{"compound": "Mg₂Sc₆C", "space_group": "Fm3̄m, No. 225", "method": "r2SCAN meta-GGA", "density of states within about 0.2 eV of the Fermi level [states/eV per atom]": 0.989, "shear modulus (Hill average) [GPa]": 32.49, "Young's modulus (Hill average) [GPa]": 83.16, "elastic constant C11 [GPa]": 79.03, "elastic constant C12 [GPa]": 54.96, "elastic constant C44 [GPa]": 61.50}
{"compound": "Cs₂AgPbF₆", "space_group": "Fm3̄m, No. 225", "method": "HSE06 hybrid DFT", "volume [Å³ per atom]": 20.2}
{"compound": "Al₂ScSn", "space_group": "P4/mmm, No. 123", "method": "rSCAN", "volume [Å³ per atom]": 19.2}
{"compound": "zinc-blende ZnO", "system": "-0.8% strain applied along the [110] axis", "method": "DFT-LDA", "remark": "without LO-TO splitting", "highest zone-center phonon frequency [cm⁻¹]": 409, "expt.": "ZnO (P63mc): highest zone-centre phonon = 552 cm⁻¹ (the silent B1 mode, at 10 K, by inelastic neutron scattering, on a single crystal)"}
{"compound": "AgGaTe2", "space_group": "I-42d", "system": "+3% biaxial strain in the (110) plane", "method": "HSE06 hybrid DFT", "lattice constant a [Å]": 6.407, "lattice constant c [Å]": 12.51, "density [g/cm³]": 5.606, "mean distance to the nearest neighbour [Å]": 2.700, "shortest distance from Te to its first shell of neighbours [Å]": 2.661, "longest distance from Te to its first shell of neighbours [Å]": 2.858, "expt.": "unstrained AgGaTe2 (chalcopyrite, I-42d): a = 6.301, c = 11.96 Å (298 K), density = 6.05 g/cm³ (X-ray)"}
{"compound": "Al3B2P3As2", "space_group": "R3m", "method": "DFT (PBEsol)", "volume [Å³ per atom]": 17.6}
{"compound": "Na₂HgSiS₄", "space_group": "I4̄2m, No. 121", "method": "HSE06 hybrid DFT", "theoretical band gap [eV]": 2.31}
{"compound": "Sr₂Bi₂O₂Se₃", "space_group": "C2/m, No. 12", "method": "DFT-LDA", "volume [Å³ per atom]": 23.5, "expt.": "Sr2Bi2O2Se3 (P21/c): volume = 24.33 Å³/atom (295 K, diffraction)"}
{"compound": "YZrIr2Al", "space_group": "I-4m2", "system": "+2.4% uniaxial strain along [001]", "method": "PET-OMat-S (machine-learned potential)", "remark": "without LO-TO splitting", "highest zone-center phonon frequency [cm⁻¹]": 338}
{"compound": "MnGa₂Al₆", "space_group": "P6̄2m, No. 189", "method": "HSE12", "volume [Å³ per atom]": 15.5}
{"compound": "LiNiBr4", "space_group": "I-4", "method": "DFT-LDA", "formation energy [eV per atom]": -0.83}
{"compound": "CuSiO₃", "space_group": "Pmma, No. 51", "system": "-3% strain applied along the [010] axis", "method": "r2SCAN+D3(BJ)", "remark": "not the ground state", "largest spin moment on one atom [μB]": 0.719, "energy relative to the unstrained cell [meV/atom]": 11.89, "uniaxial stress, positive in tension [GPa]": -11.33}
{"compound": "SnGe₅", "space_group": "P3m1, No. 156", "system": "at a pressure of 6 GPa", "method": "r2SCAN meta-GGA", "change in volume [%]": -7.619}
{"compound": "BeCd₃S₄", "space_group": "P4̄3m, No. 215", "system": "under biaxial strain of +1% in the (001) plane", "method": "HSE06 hybrid DFT", "theoretical smallest direct gap [eV]": 2.728}
{"compound": "CaCo₂O₆", "space_group": "P3̄1m, No. 162", "system": "uniaxial [112̄0] strain of +2.25%, laterally clamped", "method": "DFT (PBEsol)", "net magnetic moment [μB per atom]": 0.44}
{"compound": "ordered Mg₀.₈Hg₀.₂O", "space_group": "I4/m, No. 87", "method": "DFT-LDA", "formation energy [eV per atom]": -2.57}
{"compound": "Mg2PbSiSb4", "space_group": "I-4", "system": "-1.6% biaxial strain in the (001) plane", "method": "r2SCAN meta-GGA", "theoretical smallest direct gap [eV]": 0.561}
{"compound": "MgO₂", "space_group": "Pa3̄, No. 205", "system": "under biaxial strain of -2% in the (001) plane", "method": "evGW0@PBEsol", "theoretical band gap [eV]": 8.01, "expt.": "MgO2 (Pa-3): optical gap = 4.41 eV (nanostructure, UV-Vis absorption)"}
{"compound": "SrCa₂P₂", "space_group": "P3̄m1, No. 164", "method": "PBEsol on HSE06 bands + SOC", "electron mobility at 300 K (mean over directions) [cm²/(V s)]": 30.56, "electron mobility at 300 K (in the basal plane) [cm²/(V s)]": 32.91, "electron mobility at 300 K (along c) [cm²/(V s)]": 25.86, "hole mobility at 300 K (mean over directions) [cm²/(V s)]": 15.16, "hole mobility at 300 K (in the basal plane) [cm²/(V s)]": 6.968, "hole mobility at 300 K (along c) [cm²/(V s)]": 31.56}
{"compound": "Ca2MgTe3", "space_group": "Cmcm", "method": "DFT (PBEsol)", "bulk modulus [GPa]": 33}
{"compound": "V₃Cu₅", "space_group": "Amm2, No. 38", "method": "PET-OMat-S (machine-learned potential)", "remark": "without LO-TO splitting", "highest zone-center phonon frequency [cm⁻¹]": 269}
{"compound": "Pt4SiGe3", "space_group": "R3m", "system": "on the lattice of Sn4SiGe3", "method": "optB88-vdW", "remark": "doubtful: a control may not isolate what it is meant to, or may not be quite as described", "density of states within about 0.2 eV of the Fermi level [states/eV per atom]": 0.334}
{"compound": "MgTlSb", "space_group": "P4/nmm, No. 129", "method": "r2SCAN meta-GGA", "remark": "doubtful", "lattice constant c [Å]": 7.552}
{"compound": "CuInAl₃GaO₈", "space_group": "R3m, No. 160", "system": "under biaxial strain of -1.5% in the (0001) plane", "method": "M06", "theoretical smallest direct gap [eV]": 2.353}
{"compound": "Ba₂CuSe₃", "space_group": "Immm, No. 71", "method": "HSE06 hybrid DFT", "formation energy [eV per atom]": -1.54}
{"compound": "zircon-type LuPO₄", "method": "PET-OMAD-S (machine-learned potential)", "volume [Å³ per atom]": 11.7, "expt.": "volume = 11.45 Å³/atom (diffraction)"}
{"compound": "Sc₂TiZn", "space_group": "P4/mmm, No. 123", "method": "r2SCAN meta-GGA", "density [g/cm³]": 4.293, "mean distance to the nearest neighbour [Å]": 2.942, "lattice constant a [Å]": 3.161, "lattice constant c [Å]": 7.863, "mean distance from the Ti site to its 12 nearest neighbours [Å]": 3.087}
{"compound": "RbPbSbBr2Cl4", "space_group": "C2", "method": "r2SCAN meta-GGA", "remark": "doubtful", "hole mass (harmonic mean over directions) [m_e]": 3.250}
{"compound": "B3 AlP", "system": "+1.2% strain applied along the [111] axis", "method": "DFT-LDA", "lowest optical phonon at the zone centre (negative if imaginary) [cm⁻¹]": 434.3, "mean electronic relative permittivity": 8.342, "long-wavelength refractive index (mean over directions)": 2.888, "birefringence (extraordinary less ordinary index)": 0.016, "expt.": "unstrained AlP (F-43m): electronic permittivity = 7.56; unstrained AlP (zincblende, F-43m): refractive index = 3 (298 K)"}
{"compound": "InAlTe₃", "space_group": "R32, No. 155", "method": "PET-OMAD-S (machine-learned potential)", "remark": "without LO-TO splitting", "highest zone-center phonon frequency [cm⁻¹]": 253}
{"compound": "Ti₄InC₂P", "space_group": "P6̄m2, No. 187", "method": "r2SCAN+SOC", "volume [Å³ per atom]": 13.8}
{"compound": "GaAl₃P₃N", "space_group": "Amm2, No. 38", "method": "DFT (PBEsol)", "formation energy [eV per atom]": -0.49}